Computed values

Formula & Space group & Case & Method & Remark & Result & experimental value \\
\hline
LuCuW2O8 & #2 & - & r2SCAN & - & formation energy -2.44 eV per atom & - \\
LiMnTe2 & #164 & - & r2SCAN & - & density 5.48 g/cm³; cohesive energy 3.05 eV/atom; states at Fermi level 0.399 per eV per atom & - \\
zinc aluminate spinel & #227 & - & HSE06 & - & calculated band gap 5.98 eV & - \\
Be3B2N4 & #194 & - & r2SCAN & - & density 3.02 g/cm³; energy above competing phases 228 meV/atom; cohesive energy 5.83 eV/atom & - \\
BaBiO2F & #63 & - & r2SCANh & - & formation energy -2.41 eV per atom & - \\
Rb2AgPdBr6 & #139 & - & HSEsol & - & largest atomic moment 0.39 μB; magnetisation 0.02 T & - \\
NaCdSb & #62 & - & r2SCAN+rVV10 & - & bulk modulus 38 GPa & - \\
CoAlO(AsO4) & C2/c & - & HSE06 & - & formation energy -1.93 eV per atom & - \\
Mn2OSe & #115 & - & r2SCAN & - & largest atomic moment 3.77 μB; magnetisation 0.00 T; lead of parallel spins over the best other order -315.3 meV per magnetic atom & - \\
MoRe4Al5 & #85 & - & PBE & - & volume 14.6 Å³ per atom & - \\
CaRu4Ge4Sb2 & #121 & NM calculation & r2SCAN & - & formation energy -0.39 eV per atom & - \\
CdAl2SiAs4 & #121 & - & r2SCAN+rVV10 & - & formation energy -0.39 eV per atom & - \\
O3-NaTiO2 & - & element: Na & r2SCAN & - & mean binding energy of the Na 1.34 eV per atom; mean voltage for removing all the Na 1.34 V; swelling with the Na, against the emptied crystal 19.4 %; energy above rivals with all the Na removed 168 meV per atom; energy above rivals once emptied of Na 168 meV per atom & - \\
TlCuHfTe3 & #11 & - & r2SCAN+rVV10 & - & density 7.94 g/cm³; energy above competing phases -2 meV/atom; cohesive energy 4.07 eV/atom & - \\
NiMnSe2 & #51 & transition: Néel & PBE+U linear response, Monte Carlo & - & Néel temperature by linear response 432 K & - \\
TlAg3O3 & P-62m & - & r2SCAN & - & density 8.14 g/cm³; energy above competing phases 187 meV/atom; cohesive energy 2.94 eV/atom; states at Fermi level 0.31 per eV per atom & - \\
LiRaTeF & P4/nmm & - & HSE06 & - & magnetic moment 0.00 μB per atom & - \\
LaAg2Zn2 & #139 & - & the learned potential PET-MAD, at its own relaxed structure and not DFT's & - & volume in a learned potential, at its own relaxed structure 20.37 Å³ per atom; formation energy in a learned potential, at its own relaxed structures -0.291 eV per atom; energy above rivals in a learned potential, at its own relaxed structures 17 meV per atom & - \\
Fe3O5 & P-1 & - & r2SCAN+U & - & formation energy -1.48 eV per atom & - \\
Gd3NiSi2 & Pnma & - & r2SCAN & the magnetic order is undecided & magnetic moment 3.72 μB per atom & net moment 3.6 μB/atom (by magnetisation measurements, on an annealed sample) \\
LiMgFeF6 & #102 & element: Li & r2SCAN+U & - & mean binding energy of the Li 6.82 eV per atom; mean voltage for removing all the Li 6.82 V; swelling with the Li, against the emptied crystal -0.5 %; energy above rivals with all the Li removed 44 meV per atom; specific energy as a cathode for Li 909 Wh/kg & - \\
AgAlAsCl7 & #186 & - & r2SCAN+D4 & - & volume 28.2 Å³ per atom & - \\
Li5V3O8 & #5 & - & r2SCAN & - & volume 8.5 Å³ per atom & - \\
ScPd6Al & #225 & - & r2SCAN & - & magnetic moment 0.00 μB per atom & - \\